DFT results

## CaCoNiP2 in I-4m2, +3.6% uniaxial strain along [001], other dimensions held
PBEsol results
density of states within about 0.2 eV of the Fermi level: 0.727 states/eV per atom
spin polarisation near the Fermi level: -30.82 %
largest spin moment on one atom: 0.589 μB
energy relative to the unstrained cell: 9.666 meV/atom
uniaxial stress, positive in tension: 5.730 GPa

## GaAlNP in Cm, -3% biaxial strain parallel to (010)
PBEsol results
hole mass (harmonic mean over directions): 0.293 m_e
energy relative to the unstrained cell: 18.54 meV/atom
mean in-plane stress, positive in tension: -6.423 GPa

## Ba2H6CoO6 in P2_1/c, +3.6% biaxial strain parallel to (010)
PBE results
volume: 11 Å³/atom
observed: unstrained Ba2H6CoO6 (P21/c): volume 10.73 Å³/atom (298 K, diffraction)

## Sn4S7Se in R3m, -1.6% biaxial strain in the (10-10) plane
HSE06@PBE results
computed smallest direct gap: 1.512 eV

## Ta3VN4O4 in Cm, +3% axial strain along [010] at fixed cross-section
r²SCAN results
mean distance to the nearest neighbour: 1.907 Å
shortest distance from Ta to its first shell of neighbours: 1.868 Å
longest distance from Ta to its first shell of neighbours: 2.294 Å

## Mn6PbGeC2 in P4/mmm
r²SCAN results
remark: doubtful: the average over energy may be far from the value at the Fermi level itself, and can even change the other way
density of states within about 0.2 eV of the Fermi level: 0.668 states/eV per atom
spin polarisation near the Fermi level: -24.82 %

## MoReSe4 in P-6m2, pressure: 3 GPa
PBE+D3(BJ) results
change in volume: -4.754 %

## Ru3Co in Imm2, +3% uniaxial deformation along [010]
PBE+rVV10L results
net moment: 0.2 μB/atom

## Ga3AlAs4 in P-4m2, +1% biaxial strain parallel to (001)
r2SCAN+D3(BJ) results
volume: 23 Å³/atom

## Pd2TeSe in P-6m2, pressure: 3 GPa
PET-MAD-S 1.6 (machine-learned potential) results
volume: 24 Å³/atom

## AgLi6BiO6 in R-3m
PBEsol results
mean electron mass: 0.32 m_e

## Ba2AgAuBi2 in P-6m2
PET-OMat-S (machine-learned potential) results
bulk modulus: 34 GPa

## TaNbC2 in R-3m, -0.75% uniaxial deformation along [1-100]
PBEsol results
mean transverse strain: 0.189 %

## AlIn3O6 in R3, +0.8% biaxial strain parallel to (0001)
HSE03 results
computed band gap: 2.8 eV

## SnZrS2 in R-3m, pressure: 0.5 GPa
LDA results
density of states within about 0.2 eV of the Fermi level: 0.546 states/eV per atom
mean Fermi velocity: 5.656 10⁵ m/s

## CsCl-type RuSi in Pm-3m
r²SCAN results
volume: 12 Å³/atom

## LaScO3 in P3m1
HSE03 results
computed smallest direct gap: 5.152 eV
observed: LaScO3 (Pnma): band gap 6.0 eV (onset of optical conductivity)

## Au2BiScO4 in P-3m1, -0.75% biaxial strain in the (0001) plane
SevenNet-l3i5 (machine-learned potential) results
energy relative to the unstrained cell: 0.633 meV/atom
mean in-plane stress, positive in tension: -0.839 GPa

## MoWN2 in Pmm2
LDA results
volume: 10 Å³/atom

## Ga2Al3P4As in Imm2
MACE-MPA-0 (machine-learned potential) results
shear modulus (Hill average): 42.37 GPa
Young's modulus (Hill average): 109.6 GPa
Poisson's ratio (Hill average): 0.294
Vickers hardness (empirical estimate): 6.398 GPa
longitudinal speed of sound in a polycrystal: 6.656 km/s
transverse speed of sound in a polycrystal: 3.598 km/s

## Hg2SSe in P-4m2
PBEsol results
remark: doubtful: it includes the strain energy of another functional's geometry
energy of formation: -0.2 eV/atom

## Zn4STe3 in Pmm2
PBEsol+D3 results
computed band gap: 1.1 eV

## BaRu2 in P6/mmm
PET-OMat-S (machine-learned potential) results
energy of formation: 0.4 eV/atom

## Pd4GeSi in P-6
PBEsol results
volume: 14 Å³/atom

## K2CdH2Br2 in P4/mmm
PBE+D3 results
mean electron mass: 0.48 m_e

## InGa3S4 in P3m1, ε_biax = +2% in the (0001) plane, all other strains zero
HSE06@PBE results
computed band gap: 1.8 eV

## In5P4As in I-4m2, -0.75% biaxial strain parallel to (001)
GFN1-xTB (tight binding) results
volume: 27 Å³/atom

## Pb2SSe in R-3m
rSCAN results
volume: 28 Å³/atom

## WMoS2Se2, 2D sheet, uniaxial Δa/a0 = +1.6%, with a the shortest lattice vector
PBE results
transverse strain in the plane: -0.356 %

## SnGe3SSe3 in Pmm2, -1.5% uniaxial strain along [001]
PBEsol results
volume: 22 Å³/atom

## Ti2CN in Pmmn, +1.6% uniaxial strain along [100]
PBE results
density of states within about 0.2 eV of the Fermi level: 0.287 states/eV per atom

## Sr2HfSnO6 in Fm-3m, pressure: 6 GPa
PBE results
lowest optical phonon at the zone centre (negative if imaginary): -174.3 cm⁻¹